Computed values

Nb₇O₁₂F₉ [R3̄]
functional: r²SCAN, from the Fermi surface
mean free-carrier plasma frequency ωpl: 1.03 eV

In₂AsP [I4̄2d]
functional: HSE06
atomic volume: 27 Å³ per atom

orthorhombic perovskite SrSnO₃ [Pnma], gap: G0W0
functional: r²SCAN with the gap of G₀W₀@r²SCAN, with independent particles
largest principal value of the long-wavelength refractive index n∞: 1.89
WDD single-effective-oscillator energy Eo: 10.4 eV

BaTa₂O₆ [P4/mmm]
functional: r²SCAN
ΔEf: -3.2 eV/atom

Ba4HfBi4 [P-43n]
functional: r²SCAN+rVV10
G: 15 GPa
elastic modulus (E): 38 GPa

zircon-type ScVO₄ [I4₁/amd]
functional: r²SCAN
G: 47 GPa
elastic modulus (E): 129 GPa

TaV₂O₆ [P1]
functional: r²SCAN+U
G: 76 GPa
elastic modulus (E): 195 GPa

InWO₄ [C2/m]
functional: HSE06
ΔEf: -1.8 eV/atom

KFeAlH₆ [C2/m]
functional: HSE06
calculated minimum direct band gap: 4.08 eV

NaLiPdH6 [F-43m]
functional: r²SCAN+rVV10
atomic volume: 10 Å³ per atom

TiTa₃B₈ [P6/mmm], spin-orbit: if heavy
functional: Eliashberg theory (on r²SCAN's linear response, with PBEsol's spin-orbit correction)
ξ0 (clean limit, r2SCAN + any SOC correction): 376 nm
spread of the SC gap Δ(k) over the FS (r2SCAN, incl. any SOC correction): 51 %
λ × mean-squared phonon energy from r2SCAN (SOC correction included, if any): 1223 meV²

Cs₈AlO₄ [Ibam]
functional: r²SCAN
total magnetic moment per atom: 0.0 μB per atom

Ta₁₈Pt₂AlSb₃ [P3̄]
functional: r²SCAN, intrinsic part, bands filled at 300 K
spin Hall conductivity σSH from the r2SCAN meta-GGA: -1168 ħ/e S/cm
SHC for spin along the spin-current direction (r2SCAN): 86 ħ/e S/cm

MgAl₂Te₄ [I4̄]
functional: r²SCAN+rVV10
largest principal value of the r2SCAN BTE lattice thermal conductivity tensor at 300 K: 6.09 W/(m·K)

IrAlSi₆ (123̄2) surface [R3̄]
functional: r²SCAN
surface energy: 1.3 J/m²

CsTiWO4(AsO4) [P3]
functional: an optimally tuned hybrid (PBE-based, with a spin-orbit correction)
calculated Eg,dir − Eg,fund (OT hybrid functional): 0.01 eV

cubic double perovskite Ba₂MgWO₆
functional: r²SCAN
volumetric mass density: 7.20 g/cm3
signed distance to the hull of all other phases (positive above): -54 meV per atom
energy of cohesion: 6.09 eV/atom

FeAlF₆ [R3̄], temperature: 300
functional: r²SCAN+U
four-phonon scattering fraction for heat-carrying modes at 300 K from the Boltzmann transport equation with r2SCAN+U: 8.0 %
phonon mean free path at 50% cumulative lattice thermal conductivity at 300 K (BTE, r2SCAN+U): 18.8 nm

Mo₂Tc [I4/mmm]
functional: r²SCAN+rVV10
ΔEf: 0.1 eV/atom

ScNbO₄ [Pnc2]
functional: HSE06
calculated bandgap: 5.0 eV
lab value: ScNbO4 (monoclinic wolframite-type, P2/c): band gap 4.8 eV (powder, UV-vis diffuse reflectance)

hcp Zr (112̄0) surface
functional: r²SCAN+D4
WF: 3.1 eV
lab value: Zr (P63/mmc): work function 4.21 eV (polycrystal, thermionic)

Cr₃Re₂C₄ (101̄1) surface [R3m], ISPIN = 1
functional: PBEsol
surface energy: 3.3 J/m²

HgCdSnS₄ [I4̄]
functional: r²SCAN+rVV10
G: 16 GPa
elastic modulus (E): 42 GPa

YMgO [Cmce]
functional: r²SCAN
bulk modulus K: 59 GPa

Ta₂Ru₄ZnSn (011̄8) surface [R3̄m]
functional: r²SCAN
WF: 4.5 eV

KBa₂CrO₄(PO₄) [R3m], element: O, hole: whole
functional: r²SCAN
offset of the first spectral maximum above the first inflection: 0.3 eV

Mg₂Os₄Si₅ [Ibam]
functional: r²SCAN
Fermi velocity (RMS average): 1.43 10⁵ m/s
plasma frequency ωp along a: 0.38 eV
b-axis plasma frequency: 0.61 eV
ħω_p,c: 0.63 eV

SnGeS₂ [Pmc2₁]
functional: r²SCANh
calculated bandgap: 1.6 eV

Rh₂Ir [I4₁/amd]
functional: r²SCAN
G: 184 GPa
elastic modulus (E): 462 GPa

BaScGe2 [Cmcm]
functional: PBEsol
atomic volume: 26 Å³ per atom

Ca₃MgAg₃ [Cmcm]
functional: PBEsol
atomic volume: 25 Å³ per atom

Tl₂In [P6₃/mmc]
functional: r²SCAN, intrinsic part, bands filled at 300 K
remark: two meshes differ by 12
SHC for spin along the spin-current direction (r2SCAN): 8 ħ/e S/cm